compound; symmetry; system; theory; remark; result; experimental value
ScNbMoGa; P4mm; -; optB88-vdW; -; softest optical mode frequency at q = 0 (negative if unstable) 118.1 cm^-1; -
Ta2HfW3; Cmmm; -; DFT-PBEsol; -; "longitudinal wave speed cL in a polycrystal 4.298 km/s; shear sound speed (polycrystalline) 2.010 km/s; Debye temperature from elastic constants 262.5 K"; -
Sc2Ni3Pt; R-3m; -; DFT-r2SCAN; -; "mass per unit volume 8.889 g/cm3; avg. NN distance rNN 2.594 angstrom; cell length a 4.866 angstrom; unit-cell parameter c 12.60 angstrom; average of the 12 shortest interatomic distances from the Ni site 2.693 angstrom"; -
laitakarite (Bi4Se3); R-3m; -; DFT-HSE06; -; calculated VBM–CBM gap 0.0 eV; -
GaB2P3; P3m1; +0.8% biaxial strain in the (0001) plane; r2SCANh; -; calculated VBM–CBM gap 0.9 eV; -
W4TaN5; P-6m2; -; DFT-PBEsol; -; "c33 762.0 GPa; c44 135.3 GPa; νH 0.296; longitudinal wave speed cL in a polycrystal 6.330 km/s; shear sound speed (polycrystalline) 3.408 km/s; Debye temperature from elastic constants 522.9 K"; -
CsRbLi2Hg2Te4; Cmm2; -; vdW-DF3-opt2; -; mean atomic volume 35 Å³ per atom; -
PdCu4; I4/m; [001] axis strained uniaxially by +1.5%; DFT-PBEsol; -; "DOS near EF (about ±0.2 eV) 0.325 states/eV per atom; strain energy Es 0.707 meV atom⁻¹; uniaxial stress σ (positive in tension) 1.266 GPa"; -
HfSi2C3; P3m1; -; HISS; -; calculated direct band gap 2.111 eV; -
Cd6S3SeTe2; P3m1; -; DFT-HSE06; -; calculated VBM–CBM gap 0.7 eV; -
CaMg2Zn3; P4/mmm; -; DFT-HSE06; -; mean atomic volume 20 Å³ per atom; -
ZnCdSn2P2As2; C2; -; DFT-HSE06; -; calculated VBM–CBM gap 0.9 eV; -
VCr2; I4/mmm; -; DFT-HSE06; without LO-TO splitting; maximum zone-center phonon frequency (no LO-TO splitting) 400 cm^-1; -
epsilon1-Cu3Ge; Pmmn; +1.5% biaxial strain in the (001) plane, other dimensions held; DFT-r2SCAN; -; softest optical mode frequency at q = 0 (negative if unstable) 98.77 cm^-1; -
ordered Mg0.75Cd0.25Te; P-43m; -; DFT (LDA); -; enthalpy of formation -0.7 eV atom⁻¹; -
MgCd2HgS4; Pm; +2.4% uniaxial strain along [001]; DD-RSH-CAM; -; calculated VBM–CBM gap 2.6 eV; -
In3Y2SbTe6; Cm; -; PET-OMAD-S (machine-learned potential); -; mean atomic volume 33 Å³ per atom; -
Zr6AuGa; Pm-3; -; DFT-PBEsol; -; "DOS near EF (about ±0.2 eV) 0.894 states/eV per atom; Voigt–Reuss–Hill shear modulus 61.91 GPa; polycrystalline Young's modulus (Hill) 158.4 GPa; c11 228.9 GPa; c12 64.80 GPa; c44 51.20 GPa"; -
Ba2Au3Ga; Pmm2; -; HSE12; -; calculated VBM–CBM gap 0.0 eV; -
MoRu3Al2; Cmmm; -; DFT-HSE06; -; softest optical mode frequency at q = 0 (negative if unstable) 126.0 cm^-1; -
MgVO3; Cmcm; [001] axis strained uniaxially by -2%; DFT-r2SCAN; -; mean atomic volume 14 Å³ per atom; unstrained MgVO3 (Cmmm): volume 13.88 Å³/atom (diffraction)
Ba3CaSe4; P4/mmm; -4.5% uniaxial strain along [110]; RS-DDH; -; calculated direct band gap 2.985 eV; -
Ra2SrCaBr8; C2/m; [010] axis strained uniaxially by +1%; DFT-PBEsol; without LO-TO splitting; maximum zone-center phonon frequency (no LO-TO splitting) 157 cm^-1; -
Ba2ZnH6; P-3m1; biaxial ε∥ = +1.2%, (0001) plane; DFT-r2SCAN; without LO-TO splitting; maximum zone-center phonon frequency (no LO-TO splitting) 1208 cm^-1; -
Y2Mn2FeCoGe4; C222; -; DFT-HSE06; -; calculated VBM–CBM gap 0.0 eV; -
BaCdOSe; P63mc; -; DFT (LDA); -; "c13 40.16 GPa; c33 64.27 GPa; c44 25.44 GPa; νH 0.325; longitudinal wave speed cL in a polycrystal 3.803 km/s; shear sound speed (polycrystalline) 1.936 km/s"; -
Nb3W3AlSn; R3; -; PET-OMAD-S (machine-learned potential); -; mean atomic volume 17 Å³ per atom; -
Zr6CN5; P-31m; -; DFT-PBEsol; without LO-TO splitting; maximum zone-center phonon frequency (no LO-TO splitting) 679 cm^-1; -
Ni3AuSn2; P-3m1; -; AM05; -; mean atomic volume 14 Å³ per atom; -
ordered CdS0.5Te0.5; P-4m2; -; DFT-r2SCAN; -; "cell length a 4.413 angstrom; unit-cell parameter c 6.177 angstrom; mass per unit volume 5.309 g/cm3; avg. NN distance rNN 2.645 angstrom; min. Te–1NN distance 2.802 angstrom; largest Te–ligand distance in the first coordination shell 2.802 angstrom"; -
YInSe2; Amm2; -; DFT-PBEsol; -; "Voigt–Reuss–Hill shear modulus 38.98 GPa; polycrystalline Young's modulus (Hill) 97.66 GPa; νH 0.253; longitudinal wave speed cL in a polycrystal 4.277 km/s; shear sound speed (polycrystalline) 2.460 km/s; Debye temperature from elastic constants 284.8 K"; -
AlB2-type MnB2; -; [1-100] axis strained uniaxially by +1.5%; DFT-r2SCAN; -; "DOS near EF (about ±0.4 eV) 0.141 states/eV per atom; frequency of the highest optical mode at Γ in the computed cell 899.0 cm^-1; largest atomic spin magnetic moment 3.018 Bohr magnetons; strain energy Es 2.840 meV atom⁻¹; uniaxial stress σ (positive in tension) 7.591 GPa"; unstrained MnB2 (P6/mmm): ordered moment 2.6 μB (for Mn, by neutron diffraction)